According to r2SCAN+rVV10, C6H6BBrO2 (P-1) has a V/N of 10.9 Å³/atom. Experiment gives it a volume of 11.61 Å³/atom (108 K, diffraction). At the r²SCAN level, GeTaS2 (P63/mmc) shows an occupation n_4s per Ge atom of 1.8, a germanium 4s band centre (filled states only, Fermi level at zero) of -7.50 eV, an occupation n_4p per Ge atom of 2.1, a germanium 4p band centre (filled states only, Fermi level at zero) of -3.13 eV, an occupation n_5d per Ta atom of 4.0 and an occupation n_3p per S atom of 4.4. According to r2SCAN+rVV10 shifted to the HSE06 gap, CuSe3I (R-3m) has a long-wavelength index of refraction of 2.80, a high-frequency dielectric constant ε_∞ of 7.85, a refractive index at 589 nm of 3.22, a double refraction at long wavelengths of 0.445, a 589 nm birefringence of 0.595 and a photon energy hν at the 1 per micron onset of direct absorption of 2.36 eV. According to r²SCAN, PbCdTeO6 (P-31c) has a m_h (∥ ab) of 6.1 m_0 and a m_h* (∥ c) of 3.1 m_0. At the r2SCAN+rVV10 level, La5CoBi2 (Pbam) shows a La 5d contribution to N(E_F) in states per eV per La atom of 0.80, a La 4f contribution to N(E_F) in states per eV per La atom of 0.075, a Co 3d contribution to N(E_F) in states per eV per Co atom of 0.34, a Bi 6s contribution to N(E_F) in states per eV per Bi atom of 0.006 and a Bi 6p contribution to N(E_F) in states per eV per Bi atom of 0.12. At the r²SCAN level, Sr7CaTi8O24 (Pm-3m) shows a closest Ti–O contact distance of 1.94 Å, a closest Ca–O contact distance of 2.74 Å and a closest Sr–O contact distance of 2.75 Å. At the r²SCAN level, Nb5Al2Sb (I4/mcm) shows a Bader volume averaged over Nb sites of 18.0 Å3, a Bader volume averaged over Al sites of 14.5 Å3 and a Bader volume averaged over Sb sites of 24.0 Å3. At the r²SCAN level, Li3ErSb2 (P-3m1) shows an E_f of -0.95 eV per atom. At the r²SCAN level, CoRhAs2 (P21/m) shows a local magnetic moment on Co of 0.75 Bohr magnetons. At the r2SCAN+rVV10 level, NaMgBi (P4/nmm) shows an elastic constant C11 of 64.4 GPa, an elastic constant C12 of 5.6 GPa, an elastic constant C13 of 14.1 GPa, an elastic constant C33 of 50.4 GPa, an elastic constant C44 of 12.5 GPa and an elastic constant C66 of 12.1 GPa. According to r2SCAN+rVV10 shifted to the HSE06 gap, C7H13N3O5 (P21) has a long-wavelength index of refraction of 1.63, a high-frequency dielectric constant ε_∞ of 2.64, a refractive index at 589 nm of 1.64, a double refraction at long wavelengths of 0.177, a 589 nm birefringence of 0.194 and a constringence of 51. According to r²SCAN, Ba3SrPt2O9 (P-3m1) has an average Bader charge of Ba of 1.60 e, an average Bader charge of Sr of 1.57 e, an average Bader charge of Pt of 1.81 e and an average Bader charge of O of -1.11 e. According to r²SCAN, the 119Sn Mössbauer spectrum of ScCo2Sn2 (Pmmn) has an average isomer shift relative to CaSnO3 or SnO2 of 1.63 mm/s. At the r²SCAN level, ScRu2RhGa4 (R-3m) shows a reflectance at a wavelength of 450 nm of 53 %, a reflectance at a wavelength of 550 nm of 51 %, a reflectance at a wavelength of 633 nm of 51 % and a reflectance at a wavelength of 650 nm of 52 %. According to r²SCAN, SrNiZnGa (R3m) has a magnitude of the Ni quadrupole coupling constant of 15.3 MHz, a highest zero-field quadrupole resonance frequency of the Ni nuclei of 7.67 MHz, a main component V_zz of the EFG tensor at Zn of 8.84 ×10²¹ V/m², an asymmetry parameter of the electric field gradient at Zn of 0.00, a magnitude of the Zn quadrupole coupling constant of 26.1 MHz and a highest zero-field quadrupole resonance frequency of the Zn nuclei of 7.82 MHz. According to r²SCAN, Sc2Hf2Co3 (R-3m) has a Sc 3d contribution to N(E_F) in states per eV per Sc atom of 0.35, a Hf 5d contribution to N(E_F) in states per eV per Hf atom of 0.53 and a Co 3d contribution to N(E_F) in states per eV per Co atom of 0.24. According to r²SCAN, CaPdAgSn (F-43m) has a Drude plasma frequency of 5.81 eV, an RMS Fermi velocity of 8.31 ×10⁵ m/s and a ρ·λ of 12.8 ×10⁻¹⁶ Ω m². At the r²SCAN level, PrPmV2O8 (I-4m2) shows a conduction-band density-of-states effective mass of 1.1 m_0, a conduction band effective density of states N_c at 300 K of 3e+19 per cm³, an energy separation to the next conduction band of 0.71 eV, a m_h of 4.2 m_0, a m*_DOS,h of 7.8 m_0 and a N_V (300 K) of 5.5e+20 per cm³. At the r2SCAN+rVV10 level, BiHgCl3 (P-1) shows an E_f of -0.94 eV per atom. According to r²SCAN, TcBe22 (Fd-3m) has a CIELAB lightness L* of 79, an a* (CIELAB colour) of -5, a yellowness (b*) of 5 and a CIELAB chroma C* of 7. At the r²SCAN level, Rb3TlOs2O8 (P-3m1) shows an average Bader charge of Rb of 0.88 e, an average Bader charge of Tl of 0.84 e, an average Bader charge of Os of 2.29 e and an average Bader charge of O of -1.01 e. At the r²SCAN level, BiCuS (P1) shows a bulk modulus K of 37 GPa. According to r2SCAN+U, Na5LiFe2(CO3)2(PO4)2 (Pm) has an effective electron mass in the b direction of 7.5 m_0, an electron effective mass at 3° from the normal to the bc plane of 8.7 m_0 and an electron effective mass along a direction 3° from [001] of 14 m_0. According to r²SCAN, Hf2Pt2GaBi (I-42d) has a bulk modulus K of 142 GPa.